Sr$_2$CdAgIn$_2$ (Cm) was studied in vdW-DF-cx, where its volume per atom equals 28 Å^3/atom.
Zr2PtS3Se3 (P3m1) was studied in r2SCAN+D3(BJ), where its effective mass of electrons equals 0.61 m0.
Within rVV10, HfZrNbTe6 (P3m1) (+0.8% biaxial strain in the (0001) plane) is found to have a volume per atom of 30 Å^3/atom.
Within GGA-PBEsol, NaHg$_2$GaTe$_4$ (I-42m) is found to have a ΔH$_f$ of -0.3 eV per atom.
La$_2$Ir$_2$Ni (Immm) was studied in HSE, where its D(E) averaged from about 0.2 eV below to about 0.2 eV above E$_F$ equals 0.374 states/eV per atom.
Within HSE06+D3(BJ), Sn$_4$S$_6$TeSe (P3m1) is found to have a calculated band gap E$_g$ of 1.4 eV.
In$_2$Ga$_2$P$_3$Sb (Cmm2) was studied in MS1, where its hole effective mass m$_h$* harmonically averaged over directions equals 0.119 m0.
Within GGA-PBEsol, Sc$_2$GaAlN$_4$ (P2/m) (+2% uniaxial deformation along [100], cell otherwise fixed) is found to have an energy difference ΔE with respect to the unstrained lattice of 4.911 meV per atom and a σ (uniaxial, tension positive) of 8.147 GPa.
Within r2SCAN+D3(BJ), β-SeO2 (Pmc21) (+1.6% biaxial strain in the (001) plane) is found to have a lattice parameter a of 5.170 Å, a b of 4.572 Å, a unit cell dimension c of 7.314 Å, a theoretical density of 4.263 g/cm3, a mean nearest-neighbour distance of 1.685 Å and a minimum distance from O to its nearest neighbors of 1.620 Å. In experiments on unstrained SeO2 (selenolite, tetragonal, P42/mbc), the density is 4.161 g/cm³ (299 K, X-ray diffraction).
Within B3LYP, MgZnSeS (P1) (+1.2% biaxial strain parallel to (001)) is found to have a calculated lowest direct bandgap of 3.257 eV.
Within r2SCAN+D3(BJ), Se2S (C2) (+2.4% biaxial strain in the (010) plane, other dimensions held) is found to have a mean nearest-neighbour distance of 2.235 Å, a minimum distance from Se to its nearest neighbors of 2.235 Å and a maximum distance from Se to its first-shell neighbors of 2.393 Å.
CuIn$_3$P$_2$S$_2$ (P-4m2) was studied in GGA-PBEsol, where its ΔH$_f$ equals -0.3 eV per atom.
Within PET-OMat-S (machine-learned potential), CuAu-I-type MnPd (remark: not the ground state) is found to have a volume per atom of 15 Å^3/atom. As measured, it has a volume of 14.84 Å³/atom (diffraction).
Within DFT-LDA, Ti$_4$C$_2$SSe (P-6m2) is found to have a ΔH$_f$ of -1.3 eV per atom.
Within MS1, Ni$_2$Al$_3$In (Pn-3m) is found to have a ΔE$_{mix}$ vs. Fm-3m NiIn$_2$ and Fm-3m NiAl$_2$ of 52.46 meV per atom.
Rh$_6$CuNiAl$_4$ (I4/mmm) (-1.5% biaxial strain parallel to (100)) was studied in PET-OMat-S (machine-learned potential), where its volume per atom equals 13 Å^3/atom.
Within optB88-vdW, TaAu (P4/nmm) (remark: doubtful: it includes the strain energy of another functional's geometry) is found to have a ΔH$_f$ of -0.1 eV per atom.
Within M06-SX, MgAl$_4$As$_4$Se (R3m) is found to have a calculated lowest direct bandgap of 2.605 eV.
Within DFT-LDA, Sc$_4$In$_2$YN$_7$ (R3m) (remark: doubtful: it includes the strain energy of another functional's geometry) is found to have a ΔH$_f$ of -1.6 eV per atom.
Within GGA-PBEsol, RhAs (P6$_3$/mmc) (in the RhSb lattice) (remark: without LO-TO splitting) is found to have an ω$_{max}$(Γ) of 174 cm⁻¹.
Within rev-vdW-DF2, LaYMn2Fe2P4 (C222) (remark: doubtful: it includes the strain energy of another functional's geometry) is found to have a ΔH$_f$ of -1.0 eV per atom.
Within r²SCAN, Mg$_2$ZnC$_3$N$_6$ (C2/m) is found to have an effective mass of electrons of 0.95 m0.
Nb$_3$Mo$_5$ (Amm2) was studied in r2SCAN+SOC, where its calculated band gap E$_g$ equals 0.0 eV.
Within PET-OMAD-S (machine-learned potential), BaInAl (I4/mmm) is found to have a ΔH$_f$ of -0.3 eV per atom.